DFT results

cubic Cr23C6 (Fm-3m, no. 225) by PBE => unit cell dimension a 10.547 angstrom; vs experimental value: a = 10.63 Å (D8_4)
trigonal SrCd2Sb2 (P-3m1, no. 164) by vdW-DF3-opt2 => unit cell dimension a 4.741 angstrom, cell length c 7.769 angstrom; vs experimental value: a = 4.709, c = 7.822 Å (diffraction)